Co4TmGe2 in No. 136 by PBE → E_f -0.39 eV per atom
TiZnTl2S4 in No. 12 by LDA (remark: doubtful: it includes the strain energy of another functional's geometry) → E_f -0.80 eV per atom
Zn2Mg3O5 in No. 166 by PBE+D3(BJ) (remark: doubtful: it includes the strain energy of another functional's geometry) → E_f -2.23 eV per atom
Al3CoTaTi in No. 38 by PBEsol → E_f -0.31 eV per atom
AlGaIn4P6 in No. 8 by PBE+D3(BJ) (remark: doubtful: it includes the strain energy of another functional's geometry) → E_f -0.30 eV per atom
SnKSb in No. 186 by PBEsol → E_f -0.33 eV per atom
TiCa2SiO6 in No. 123 by PBEsol → E_f -3.09 eV per atom
Cd2Ta3Sc3 in No. 115 by PET-OMat-S (machine-learned potential) → E_f 0.15 eV per atom
Al3CoZr5 in No. 193 by PBE → E_f -0.35 eV per atom
2H-SiC in No. 186, initial structure: wurtzite by LDA → E_f -0.26 eV per atom; vs observed: SiC (phase not stated): formation enthalpy = -67 kJ/mol, or -0.347 eV/atom (298 K)
Ta2Si3C5 in No. 156 by LDA (remark: doubtful: it includes the strain energy of another functional's geometry) → E_f -0.03 eV per atom
Y2Sc3GaN6 in Cm by rev-vdW-DF2 (remark: doubtful: it includes the strain energy of another functional's geometry) → E_f -1.66 eV per atom
CsCl-type AgLi by LDA → E_f -0.21 eV per atom
AlLaO3 in No. 146 by PBEsol → E_f -3.09 eV per atom; vs observed: AlLaO3 (perovskite, R-3c): formation enthalpy = -3.7345 eV/atom (298 K)
NbMoS4 in P-6m2 by rev-vdW-DF2 → E_f -1.18 eV per atom
GeSi3O8 in No. 156 by r²SCAN → E_f -2.68 eV per atom
Mn2P2S3Se3 in No. 146 by r²SCAN+rVV10 → E_f -0.62 eV per atom
Ti3ZrN4 in No. 139 by PBEsol → E_f -1.89 eV per atom
PbSi5C6 in No. 156 by RPBE (remark: doubtful: it includes the strain energy of another functional's geometry) → E_f 0.23 eV per atom
Hf3N4 in No. 220 by r²SCAN (remark: doubtful: it includes the strain energy of another functional's geometry) → E_f -1.66 eV per atom
L12 AgCu3 by TPSS → E_f 0.08 eV per atom
Ti5SnN8 in No. 166 by MACE-MPA-0 (machine-learned potential) → E_f -1.06 eV per atom
tetragonal WO3 in No. 130 by revPBE (remark: doubtful: it includes the strain energy of another functional's geometry) → E_f -2.00 eV per atom; vs observed: WO3 (P21/c): formation enthalpy = -842.9 kJ/mol
Cr23C6-type Co21Mo2B6 by PBE → E_f -0.22 eV per atom